As4Ga4InP (Cm, No. 8)
functional: DFT-r2SCAN
formation energy: -0.44 eV per atom

chalcopyrite AgAlSe2, uniaxial [001] strain of -1%
functional: DFT-HSE06
calculated band gap: 2.33 eV
observed: unstrained AgAlSe2 (I-42d): band gap = 2.55 eV